Simulation summary

Calculations on lead scandium tantalum oxide (Pb2ScTaO6) (space group P4/mmm, No. 123) (at 4 GPa) with r2SCAN (remark: doubtful) yield a harmonic average of the effective mass of holes over crystal directions of 0.504 m_0.
Calculations on Ni4Mn3LuO12 (space group Im-3, No. 204) with PBE+U yield a ΔE_f of -1.71 eV/atom.
Calculations on cubic perovskite barium zirconium oxide with r2SCAN yield a V/N of 14.9 Å³ per atom. Experiment gives it a volume of 14.73 Å³/atom (diffraction).
Calculations on 4H-gold (space group P63/mmc, No. 194) with LDA (VWN) yield a DOS within ~0.2 eV of E_F of 0.301 states/eV per atom.
With PBEsol, we obtain for NbVO4 (space group Cmmm, No. 65) a V/N of 10.8 Å³ per atom.
With PBEsol, we obtain for Al3PAsSb (space group P3m1, No. 156) (under biaxial strain of -4.5% in the (0001) plane) a V/N of 22.4 Å³ per atom.
Calculations on AlIn5P6 (space group P3m1, No. 156) with PBE yield a harmonic average of the effective mass of holes over crystal directions of 0.151 m_0, an isotropic shear modulus μ (Hill approximation) of 33.35 GPa, a Young's modulus E in the Hill approximation of 85.03 GPa, an elastic stiffness constant C11 of 113.9 GPa and an elastic stiffness constant C12 of 40.79 GPa.
Calculations on NbTi2CN2 (space group Amm2, No. 38) (under biaxial strain of +1% in the (100) plane) with r2SCAN+rVV10 yield a DOS within ~0.4 eV of E_F of 0.376 states/eV per atom.
Calculations on Mo2SSe3 (space group P3m1) (+4.5% shear strain between [1-100] and [11-20]) with GFN1-xTB (tight binding) yield a calculated bandgap of 0.80 eV.
With PBEsol, we obtain for NbVN2 (space group P-6m2, No. 187) (+3% biaxial (11-20) strain at constant perpendicular cell length) a DOS(E_F) of 0.318 states/eV per atom and an avg. Fermi velocity v_F of 2.904 10⁵ m/s.
Calculations on ordered MoS1.75Se0.25 (space group P3m1, No. 156) (at 2 GPa) with GFN1-xTB (tight binding) (remark: doubtful: it relaxed to a cell whose proportions differ from the given one's by over 8%) yield an average electron effective mass of 0.83 m_0.
Calculations on Ga6AsSb5 (space group Cm, No. 8) with MACE-MPA-0 (machine-learned potential) yield an isotropic shear modulus μ (Hill approximation) of 25.85 GPa, a Young's modulus E in the Hill approximation of 65.98 GPa, a Voigt-Reuss-Hill Poisson ratio ν_VRH of 0.276, a Vickers hardness predicted by an empirical model of 3.904 GPa, an aggregate compressional wave velocity V_P of 3.973 km/s and a polycrystalline transverse sound velocity of 2.209 km/s.
Calculations on thortveitite-type YPS (under biaxial strain of +0.75% in the (100) plane) with PBEsol yield a longest O bond length in the first coordination shell of 1.646 Å and a strain along the (100) plane normal of -0.648 %.
With PBE, we obtain for ordered LiTa0.5Nb0.5O3 (space group R3, No. 146) (uniaxial strain ε = +3% along [0001]) a cell parameter a of 5.150 Å, a c-axis length of 14.38 Å, a density ρ of 5.787 g/cm^3, a ⟨d_NN⟩ of 1.937 Å, a shortest O nearest-neighbour distance of 1.895 Å and a longest O bond length in the first coordination shell of 2.320 Å.
Calculations on AlNbTiC (space group P-6m2, No. 187) with PET-MAD-S 1.6 (machine-learned potential) yield a compression modulus of 155 GPa. Experimentally, AlNbTiC (alloy, P63/mmc) has a bulk modulus of 183 GPa (synchrotron XRD in diamond anvil cell).
With AM05, we obtain for ordered Zn0.25Cd0.75S (space group Pm, No. 6) (P1 site ordering, fraction of unlike pairs = 42%) an energy difference ΔE with respect to the Cm ordered configuration of -2.458 meV atom⁻¹.
With HSEsol, we obtain for Na3InO2 (space group Pmmm, No. 47) a calculated bandgap of 0.00 eV.
Calculations on LiLaBi2O7 (space group I-4m2) with MACE-MPA-0 (machine-learned potential) yield an elastic stiffness constant C44 of 15.92 GPa, a Voigt-Reuss-Hill Poisson ratio ν_VRH of 0.268, an aggregate compressional wave velocity V_P of 3.752 km/s, a polycrystalline transverse sound velocity of 2.113 km/s and a Θ_D (elastic) of 279.0 K.
Calculations on orthorhombic zinc monoarsenide (under uniaxial strain of +2.4% in the [010] direction, other dimensions fixed) with PBE yield an E_strained − E_unstrained of 3.868 meV atom⁻¹ and a uniaxial stress (tension positive) of 2.803 GPa.
Calculations on AlGa5N6 (space group Cm, No. 8) (under biaxial strain of -3% in the (001) plane) with PBE yield a longest Al bond length in the first coordination shell of 1.902 Å and a strain along the (001) plane normal of 2.099 %.
With PBE+D3(BJ), we obtain for ordered Sn0.5GeSi1.5N4 (space group Pm, No. 6) a calculated E_g^dir of 2.673 eV.
Calculations on Si2TiO6 (space group P-3m1) with PBEsol yield a ΔE_f of -2.17 eV/atom.
Calculations on ordered AlP0.5As0.5 (space group R3m, No. 160) with PET-OMat-S+D3(BJ) (machine-learned potential) yield a lowest q = 0 optical phonon frequency ν_opt (minus sign if imaginary) of 80.47 cm^-1.
Calculations on cubic lead hafnium oxide (space group Pm-3m, No. 221) with PBEsol yield a calculated bandgap of 2.33 eV. In the lab, PbHfO3 (perovskite, Pbam) shows a band gap of 3.4 eV (optical measurement).